Calculated properties

Compound  Space group  Functional  Cell volume per atom [Å3/atom]  experimental value
La2GeBr2  R-3m, No. 166  r²SCAN+D4  34  -
ordered Na0.25Li0.75I  Pca21, No. 29  r²SCAN+rVV10  34  -
Ba2ZnF6  I4/mmm, No. 139  r2SCAN  15  -
NaIrS2  R-3m, No. 166  r²SCAN+rVV10  17  -
Na2TiO3  C2/m, No. 12  HSE06  11  -
CsAc(CO3)2  C2/c, No. 15  r2SCAN  17  -
Nb3GaB4  Pmmm  r2SCAN  11  -
Ba2NbO2F4  I4/mmm  r²SCAN+rVV10  15  -
K2NbSbO6  I4/mmm  r2SCAN  13  -
CuS2  R-3m  r2SCAN  17  CuS2 (P21): volume 15.50 Å³/atom (293 K, diffraction)
CuCdSeI  P-3m1  r²SCAN+D4  28  -
Ta2CSe2  P-3m1, No. 164  r2SCAN  18  -
inverse perovskite Sc3InC  -  r2SCAN  19  -
YNbCo2Ge2Si2  Immm, No. 71  r2SCAN  15  -
RbPS2  Imma, No. 74  HSE06+D3  27  -
TlPb3S3F  R3m, No. 160  r²SCAN+rVV10  25  -
ZnTi3Nb2O12  Cmmm  r2SCAN  11  -
YbZn  Cmcm, No. 63  r2SCAN  24  YbZn (Pm-3m): volume 23.90 Å³/atom (diffraction)
rhombohedral CuI  R-3m  rev-vdW-DF2  26  CuI (F-43m): volume 27.74 Å³/atom (diffraction)
HfTaC2  P4/mmm, No. 123  r2SCAN  12  -
Li2Pd2Sn  R-3m  r2SCAN  16  -
Li9Zn2P2F7  Pm, No. 6  r2SCAN  10  -
LiCaAuSn  F-43m, No. 216  PBEsol  20  -
CuNbCl6  R3, No. 146  r²SCAN+D4  25  -